First-principles data

We ran r2SCAN on WSi5C6 [P3m1] and found that its formation energy is -0.1 eV per atom. We ran WC on tetragonal Na4OCl2 [I4/mmm] (remark: doubtful: it includes the strain energy of another functional's geometry) and found that its formation energy is -1.6 eV per atom. When tetragonal ZnCa2SrBa [P4/mmm] is calculated with HSE06 (remark: doubtful: it includes the strain energy of another functional's geometry), the formation energy is 0.0 eV per atom. Experimentally, AgInTe2 (I-42d) has a volume of 33.02 Å³/atom (diffraction). When chalcopyrite silver indium ditelluride is calculated with rMS-RPBEl, the volume is 34 Å³ per atom. When rhombohedral MoGeO2 [R-3m] is calculated with rMS-RPBEl (remark: doubtful), the density of states within about 0.2 eV of the Fermi level is 0.332 states/eV per atom. When rhombohedral In5P2As2Sb [R3m] is calculated with LDA, the volume is 28 Å³ per atom. We ran optB88-vdW on Ag2Cu3Al2 [C2/m] (remark: doubtful: it includes the strain energy of another functional's geometry) and found that its formation energy is -0.1 eV per atom. We ran r2SCAN on rhombohedral GaScF6 [R-3] and found that its formation energy is -3.6 eV per atom. We ran r2SCAN on rhombohedral ordered Cd0.8Hg0.2Te [R3m] (remark: without LO-TO splitting) and found that its highest zone-center phonon is 157 cm⁻¹. We ran PET-OMat-S+D3(BJ) (machine-learned potential) on β-selenious anhydride [Pmc2_1] (+0.8% biaxial strain parallel to (001)) and found that its lowest optical phonon at the zone centre (negative if imaginary) is 22.48 cm⁻¹. When rhombohedral ZnCd2MgTe4 [R3m] is calculated with LDA, the computed smallest direct gap is 0.822 eV. When RuAl2 [Fddd] is calculated with r2SCAN, the volume is 14 Å³ per atom. When NaYAs2O7 [C2] (-2% uniaxial strain along [100]) is calculated with HSE06, the computed smallest direct gap is 5.898 eV. We ran PBEsol on LaMo2Si2C [P4/mmm] and found that its volume is 16 Å³ per atom. We ran PET-MAD-S 1.6 (machine-learned potential) on monoclinic InSc2Y3N6 [C2/m] and found that its volume is 13 Å³ per atom. We ran PET-MAD-S 1.6 (machine-learned potential) on cubic strontium hexafluorozirconate (SrZrF6) [Fm-3m] and found that its formation energy is -4.1 eV per atom. We ran PET-OMat-S (machine-learned potential) on Ni3N [P-6m2] (on the lattice of Mn3N) (remark: without LO-TO splitting) and found that its highest zone-center phonon is 553 cm⁻¹. In the lab, Mn2CaP2 (P-3m1) shows an ordered moment of 4.2 μB (for Mn, give or take 0.5, at a low temperature, by neutron diffraction, on a single crystal). We ran TPSS on trigonal Mn2CaP2 [P-3m1] (under uniaxial strain of -1.5% in the [0001] direction) and found that its density of states within about 0.2 eV of the Fermi level is 0.607 states/eV per atom, its spin polarisation near the Fermi level is 15.77 % and its largest spin moment on one atom is 2.131 μB. We ran TPSSh on RbPBr6 [C2/m] (+1.5% biaxial strain in the (001) plane) and found that its computed smallest direct gap is 1.532 eV. When Ba2LaS3 [P-3m1] is calculated with PET-OMat-S (machine-learned potential), the elastic constant C44 is 39.65 GPa, the Poisson's ratio (Hill average) is 0.266, the longitudinal speed of sound in a polycrystal is 4.407 km/s, the transverse speed of sound in a polycrystal is 2.490 km/s and the elastic Debye temperature is 264.6 K. When rhombohedral TlRbSe [R3m] is calculated with PBEsol (remark: without LO-TO splitting), the highest zone-center phonon is 130 cm⁻¹. We ran PBEsol+DMFT on cubic SnCuRhMg [F-43m] and found that its largest lasting moment of a d shell in the paramagnet is 0.053 μB, its largest instantaneous moment of a d shell is 1.025 μB and its mass enhancement of the quasiparticles is 1.058. When cubic ZnMgSi [F-43m] is calculated with r2SCAN, the density of states within about 0.4 eV of the Fermi level is 0.080 states/eV per atom and the highest zone-centre vibration of the computed cell is 330.4 cm⁻¹. When trigonal Ba2H2O2ClBr [P3m1] is calculated with HSE06+BSE, the refractive index at 589 nm with excitons is 1.850.